DFT results

Within DFT (PBEsol), BaNaMg2In2 in P-3m1 (remark: without LO-TO splitting) is found to have a maximum zone-center phonon frequency (no LO-TO splitting) of 220 1/cm.
Within hybrid DFT (HSE06), NiAs-type BaO in P63/mmc (-3% biaxial strain in the (11-20) plane, other dimensions held) (remark: without LO-TO splitting) is found to have a maximum zone-center phonon frequency (no LO-TO splitting) of 467 1/cm. Experimentally, unstrained BaO (Fm-3m) has a highest zone-centre phonon of 146 cm⁻¹ (infrared TO mode).
Within SevenNet-0 (machine-learned potential), HfNbMo in Imma (remark: without LO-TO splitting) is found to have a maximum zone-center phonon frequency (no LO-TO splitting) of 211 1/cm.
Within DFT (r2SCAN), orthorhombic PdSi (-3% biaxial strain in the (001) plane) (remark: without LO-TO splitting) is found to have a maximum zone-center phonon frequency (no LO-TO splitting) of 395 1/cm.